Q: What does HSE06 give for Fe<sub>2</sub>Ga<sub>2</sub>S<sub>5</sub> (space group P-3m1, trigonal) (+2.4% uniaxial strain along [11-20]) (remark: not the ground state)?
A: The largest local spin magnetic moment μ<sub>spin</sub> is 3.626 μB.

Task: estimate the r2SCAN result for NdInOSe<sub>2</sub> (space group P4/nmm, tetragonal).
Answer: largest local spin magnetic moment μ<sub>spin</sub> 2.897 μB

Task: estimate the LDA result for FeIr7 (space group Fm-3m) (at 5 GPa) (remark: not the ground state).
Answer: largest local spin magnetic moment μ<sub>spin</sub> 0.000 μB and spin polarization near E<sub>F</sub> 23.91 %

Task: estimate the HSE06 result for Ag2FeInO4 (space group C2/m).
Answer: largest local spin magnetic moment μ<sub>spin</sub> 4.203 μB

Task: estimate the HSEsol result for Ba<sub>3</sub>NiO<sub>4</sub> (space group R-3c, rhombohedral) (+1.2% uniaxial strain along [11-20]).
Answer: largest local spin magnetic moment μ<sub>spin</sub> 1.480 μB, energy relative to the unstrained structure 0.861 meV per atom and uniaxial stress (tension positive) 1.257 GPa

Q: What does HSE06 give for V<sub>3</sub>GaO<sub>6</sub> (space group R3, rhombohedral) (on the lattice of ScV3O6)?
A: The largest local spin magnetic moment μ<sub>spin</sub> is 1.700 μB.

Task: estimate the HSE06 result for LiMnCl<sub>6</sub> (space group C2/m, monoclinic) (on the lattice of LiTcCl6).
Answer: largest local spin magnetic moment μ<sub>spin</sub> 3.279 μB

Task: estimate the TASK result for gadolinium indate (GdInO<sub>3</sub>) (space group R-3c, rhombohedral).
Answer: largest local spin magnetic moment μ<sub>spin</sub> 6.757 μB

Q: What does r2SCAN+SOC give for Eu<sub>4</sub>AgAs (space group Cmmm, orthorhombic)?
A: The largest local spin magnetic moment μ<sub>spin</sub> is 6.652 μB and the highest atom-resolved orbital moment m<sub>L</sub> in absolute value is 0.213 μB.

Task: estimate the PBEsol+U+SOC result for beta-cobalt pyroarsenate (space group C2/m, monoclinic).
Answer: largest local spin magnetic moment μ<sub>spin</sub> 2.752 μB and highest atom-resolved orbital moment m<sub>L</sub> in absolute value 0.179 μB

Task: estimate the r2SCAN result for MgFeO<sub>4</sub> (space group Pnc2, orthorhombic).
Answer: largest local spin magnetic moment μ<sub>spin</sub> 2.180 μB

Q: What does AM05 give for cubic manganese hexafluorozirconate (space group Fm-3m, cubic)?
A: The largest local spin magnetic moment μ<sub>spin</sub> is 4.614 μB.

Task: estimate the HSE06 result for Mn<sub>2</sub>CdHgS<sub>3</sub>Se (space group Pm, monoclinic) (on the lattice of Zn2CdHgS3Se).
Answer: largest local spin magnetic moment μ<sub>spin</sub> 4.460 μB

Q: What does r2SCAN give for NiC2N2SeS (space group Cm) (+1.5% uniaxial strain along [010])?
A: The largest local spin magnetic moment μ<sub>spin</sub> is 1.467 μB.

Task: estimate the HSE06 result for cubic chromium nitride.
Answer: largest local spin magnetic moment μ<sub>spin</sub> 2.535 μB
In experiments on it, the ordered moment is 2.4 μB (for Cr, in the orthorhombic phase below the Néel point, by neutron diffraction).

Task: estimate the PBEsol result for Ce<sub>3</sub>Ni<sub>2</sub>O<sub>6</sub> (space group I4/mmm, tetragonal).
Answer: largest local spin magnetic moment μ<sub>spin</sub> 0.529 μB